Computed values

trigonal Sn5Se7 (P-3m1, no. 164) | DFT-LDA | DOS near EF (about ±0.4 eV) 0.470 states/eV per atom
monoclinic Rb2Si2Se5 (C2/c, no. 15), -3.6% biaxial strain in the (001) plane | N12-SX | calculated minimum direct energy gap 3.566 eV
tetragonal AgAlO2 (I-42d, no. 122) | N12 | ΔHf -1.9 eV per atom
C15 ZrMo2 | r2SCAN+rVV10 | DOS near EF (about ±0.2 eV) 0.515 states/eV per atom
BaPbTiNbO6 (I4/mmm), at 4.5 GPa | HSE06 hybrid DFT | DOS near EF (about ±0.4 eV) 0.179 states/eV per atom
tetragonal FeRh2In (P4/mmm, no. 123), spins 120° spiral | DFT-LDA | magnetic moment 0.0 μB/atom
YBa2Au3O6 (P4/mmm), on the lattice of YBa2Cu3O6 | DFT (PBEsol) (remark: doubtful) | DOS near EF (about ±0.4 eV) 0.171 states/eV per atom
cubic Ta3Ni (Pm-3n, no. 223) | LAK (remark: doubtful: the average over energy may be far from the value at the Fermi level itself, and can even change the other way) | DOS near EF (about ±0.2 eV) 0.928 states/eV per atom
trigonal Ta2N (P-31m, no. 162), +1.2% uniaxial strain along [1-100] | r2SCAN+SOC | atomic volume 13 Å³ per atom
orthorhombic CaCoCu4O6 (Pmm2, no. 25) | vdW-DF-cx | magnetic moment 0.2 μB/atom
rhombohedral Sb2S2Se (R-3m, no. 166) | rev-vdW-DF2 | ΔHf -0.3 eV per atom
trigonal Ti6O (P-31m, no. 162), -1.2% biaxial strain in the (11-20) plane | GFN1-xTB (tight binding) | atomic volume 16 Å³ per atom [lab value: unstrained Ti6O (P-31m): volume = 15.43 Å³/atom (diffraction)]
monoclinic La4SnSbTe2 (P2/m, no. 10), on the lattice of La4SnAsTe2 | HSE06 hybrid DFT | elastic-constant Debye temperature TD 233.7 K
dolomite (CaMgC2O6), +1.6% uniaxial strain along [11-20] | rev-vdW-DF2 | atomic volume 11 Å³ per atom [lab value: unstrained CaMgC2O6 (R-3): volume = 10.69 Å³/atom (diffraction)]
C2HBr5 (Pnma), at 1.5 GPa | HSE06+D3(BJ) | electron effective mass 1.17 m_e
monoclinic C5H4N2Se2 (P21/m, no. 11), at 0.5 GPa | r2SCAN+D3(BJ) | longest Se–neighbour distance in the first coordination sphere 1.887 Å | relative change in volume ΔV/V0 -2.619 %
orthorhombic KInS2 (Pccn, no. 56), on the lattice of AgInS2 | DFT (PBEsol) (remark: doubtful: a control may not isolate what it is meant to, or may not be quite as described) | median optical transition energy E_med 5.458 eV
tetragonal TiNi2Ga (P4/mmm, no. 123), on the lattice of TiNi2Al | r2SCAN meta-GGA | average nearest-neighbor distance 2.541 Å | Ga-site bond length averaged over the 14 nearest neighbours 2.719 Å
monoclinic Fe2Pt3Pd7 (C2/m, no. 12), +3.6% shear strain between [010] and [100] | DFT (PBEsol) | magnetic moment 0.8 μB/atom
monoclinic ordered TiGe0.4Si0.6 (P2/m, no. 10), at 1.5 GPa | DFT-LDA | calculated bandgap energy 0.0 eV
ZnMoF6 (P4/mmm), P4/mmm order with 67% unlike pairs | HSE06 hybrid DFT | magnetic moment 0.2 μB/atom
rhombohedral Nb4W2CoNi (R-3m, no. 166), +1% biaxial strain in the (0001) plane | DFT-LDA | magnetic moment 0.1 μB/atom
trigonal ordered HfSe1.8Te0.2 (P3m1, no. 156), -1% biaxial strain in the (0001) plane | HSE06+D3(BJ) | DOS near EF (about ±0.4 eV) 0.119 states/eV per atom
orthorhombic TaVO5 (Pmc21, no. 26), +3% biaxial strain in the (001) plane | HSE06 hybrid DFT | calculated minimum direct energy gap 2.965 eV